DFT results

AlBN₂ (Pmn2₁)
functional: MACE-MPA-0+D3(BJ) (machine-learned potential)
volume per atom: 8.0 Å³ per atom

WTiRh3Al7 (P312)
functional: GGA-PBE
volume per atom: 15.1 Å³ per atom

CsLuC₂O₆ (C2/c)
functional: SevenNet-0 (machine-learned potential)
volume per atom: 16.0 Å³ per atom

ruthenium metal (Fm3̄m)
functional: GGA-PBE
volume per atom: 13.8 Å³ per atom
expt.: Ru (P63/mmc): volume = 13.57 Å³/atom (diffraction)

rhombohedral germanium monotelluride
functional: rVV10
volume per atom: 29.4 Å³ per atom
expt.: GeTe (Fm-3m): volume = 27.16 Å³/atom (diffraction)

titanium zirconium tantalum silicide (TiZr₂TaSi₄) (Pmmm)
functional: GGA-PBE
volume per atom: 16.7 Å³ per atom

ordered Sn₀.₅Ge₀.₅S₂ (I4̄), under uniaxial strain of +2.4% in the [100] direction
functional: GGA-PBEsol
volume per atom: 25.8 Å³ per atom

H2TaSbS6 (R3)
functional: LDA
remark: doubtful: it relaxed to a cell whose proportions differ from the given one's by over 8%
volume per atom: 16.4 Å³ per atom

gallium aluminum oxide (GaAlO₃) (Cm), -1.5% (001) biaxial strain
functional: GGA-PBEsol
volume per atom: 9.8 Å³ per atom

cubic BaZrO3 (Pm-3m)
functional: GGA-PBEsol
volume per atom: 14.6 Å³ per atom
expt.: volume = 14.73 Å³/atom (diffraction)

Zr₂Sn₂S₇Se (P3m1), under 1 GPa
functional: PBE+D3(BJ)
volume per atom: 22.0 Å³ per atom

silver copper bromide (AgCu₂Br₃) (I4̄m2)
functional: GFN1-xTB (tight binding)
volume per atom: 26.7 Å³ per atom